Calculations on Sr4Sb2O (103) in I4/mmm with r2SCAN+rVV10 (remark: may be polar) yield a surface energy σ of 0.68 J/m².
With HSE06, we obtain for Tl4SeI2 in Pbam a calculated bandgap of 1.36 eV.
Calculations on MgPd4H4 in I4/m with r²SCAN yield a volume per atom of 9.7 Å3/atom.
Calculations on the (110) surface of PdAs2 in Pa-3 with r2SCAN+rVV10 yield a surface energy σ of 1.34 J/m².
With r²SCAN, we obtain for Ti3Bi in Cmcm a maximum local magnetic moment of 0.78 μ_B, a net magnetization of 0.00 T, a modulus of the electron spin polarization P(EF) of 0.00 % and an energetic preference for ferromagnetism over the lowest-lying alternative ordering of -31 meV per magnetic atom.
Calculations on cubic ZrO2 with diffusion Monte Carlo on cohesion (with LDA's fixed nodes, against r2SCAN) yield a cohesive energy correction ΔE_coh from diffusion quantum Monte Carlo of 0.04 eV/atom.
Calculations on AgZnInTe3 in Cm with G0W0@r2SCAN, before the exciton yield a calculated G0W0 band gap without excitonic effects of 1.03 eV.
Calculations on Y2TiWO8 in I-4 with G0W0@r2SCAN, before the exciton yield a calculated G0W0 band gap without excitonic effects of 5.03 eV.
In experiments on ZnGeP2 (I-42d), the bulk modulus is 79 GPa (energy-dispersive x-ray diffraction in a diamond anvil cell) and the volume is 20.05 Å³/atom (diffraction). Calculations on chalcopyrite ZnGeP2 in I-42d with AFQMC on the volume (with the RPA's size correction and r2SCAN's curve) yield a B0 (AFQMC) of 88.9 GPa and an AFQMC equilibrium volume of 19.93 Å3/atom.
With HSE06, we obtain for Ba2Sr(BO3)2 in C2/m a calculated bandgap of 5.33 eV.
With r²SCAN, we obtain for Ni3Rh4 (001) in I4/mmm a vacuum work function of 4.67 eV.
Calculations on La2C2F in C2/c with r2SCAN+rVV10 yield a volume per atom of 18.9 Å3/atom.
Calculations on RbMgBr3 in P63/mmc with r2SCAN+rVV10 yield a magnetic moment of 0.00 Bohr magnetons per atom.
Calculations on Cu3SiO4 in Cmme with r²SCAN yield a volume per atom of 12.5 Å3/atom.
With r²SCAN, we obtain for Ti2IrAl3 in P63/mmc a modulus of rigidity of 93 GPa and a modulus of elasticity of 232 GPa.
With r²SCAN, we obtain for YNiAl5 in P4/mmm an E_form of -0.48 eV/atom.
Calculations on SrLaAu3 (131) in Cmcm with PBEsol yield a surface energy σ of 0.71 J/m².
With r²SCAN, we obtain for BaSrMgWO6 in F-43m a calculated bandgap of 3.31 eV.
With r2SCAN+U, we obtain for CoIn2O4 in Fd-3m a mass per unit volume of 6.54 g/cm³ and an energy above the convex hull of competing phases of 30 meV per atom.
With the RPA on formation and cohesion (on r2SCAN's orbitals), we obtain for Heusler Co2MnSi in Fm-3m a RPA cohesive energy of 4.20 eV/atom.
Experimentally, TiB2 (P6/mmm) has a volume of 8.59 Å³/atom (diffraction). Calculations on AlB2-type TiB2 in P6/mmm with r²SCAN yield a volume per atom of 8.5 Å3/atom.
Calculations on Fe2Co13 in I4/mmm with r²SCAN yield a modulus of rigidity of 110 GPa and a modulus of elasticity of 280 GPa.
With r²SCAN, we obtain for Mn3Co (010) in Cmcm a vacuum work function of 4.65 eV.
With r²SCAN, we obtain for Ca5Si2N6 in C2/m an E_form of -1.35 eV/atom.